Simulation summary

Q: What does r²SCANh give for Ta2CaSr3O9 (P-3m1, trigonal)?
A: The total magnetic moment per atom is 0.0 μB per atom.

Q: What does r²SCAN+rVV10 give for BaHF3 (P2_1/m, monoclinic)?
A: The mean atomic volume is 14 Å³ per atom.

Task: estimate the r²SCAN result for ZrIrSb (F-43m).
Answer: mean atomic volume 21 Å³ per atom

Q: What does r²SCAN give for Mn3Rh4Ge (I4/mmm)?
A: The total magnetic moment per atom is 1.7 μB per atom.

Task: estimate the r²SCAN result for CaScZrN3 (P3m1).
Answer: mean atomic volume 13 Å³ per atom

Task: estimate the rev-vdW-DF2 result for NH4Cl3 (R3m, rhombohedral).
Answer: total magnetic moment per atom 0.0 μB per atom

Task: estimate the r²SCAN result for CaNaN (F-43m, cubic).
Answer: volumetric mass density 2.63 g/cm³, formation energy with respect to competing phases 118 meV per atom and cohesive energy of the solid 3.10 eV atom⁻¹

Task: estimate the r²SCAN+rVV10 result for WSeBr3 (C2/m, monoclinic).
Answer: mean atomic volume 27 Å³ per atom

Task: estimate the r²SCAN result for BeMn4W2B2 (I4/mcm, tetragonal).
Answer: total magnetic moment per atom 0.0 μB per atom

Q: What does GGA-PBE give for dolomite-type SrSnB2O6?
A: The mean atomic volume is 12 Å³ per atom.
As measured, it has a volume of 11.82 Å³/atom (diffraction).

Task: estimate the r²SCAN+rVV10 result for RuAgF7 (P6_3mc, hexagonal).
Answer: mean atomic volume 16 Å³ per atom
In the lab, RuAgF7 (P21/c) shows a volume of 14.41 Å³/atom (diffraction).

Q: What does a learned potential, which relaxed it where DFT didn't give for RbCu3SnAs2 (Pnma)?
A: The MLIP-relaxed volume is 21.66 Å³ per atom, the formation energy (MLIP relaxation, no DFT) is -0.136 eV atom⁻¹ and the energy above hull after MLIP-only relaxation is 95 meV per atom.

Task: estimate the r²SCAN result for B2 FeCo (Pm-3m).
Answer: rigidity modulus 119 GPa and Young's modulus of elasticity 297 GPa

Task: estimate the r²SCAN+rVV10 result for CuY2Te3I (P3m1, trigonal).
Answer: volumetric mass density 5.62 g/cm³, formation energy with respect to competing phases 58 meV per atom and cohesive energy of the solid 4.38 eV atom⁻¹

Task: estimate the r²SCAN result for 4H-BaRuO3 (P63/mmc).
Answer: E_form -2.0 eV atom⁻¹

Q: What does r²SCAN+U give for ScFeY2O6 (R3, rhombohedral)?
A: The maximum magnetic moment on an individual atom is 3.99 μ_B, the spontaneous magnetization is 0.00 T and the min(E_non-FM) − EFM is -1.9 meV per magnetic atom.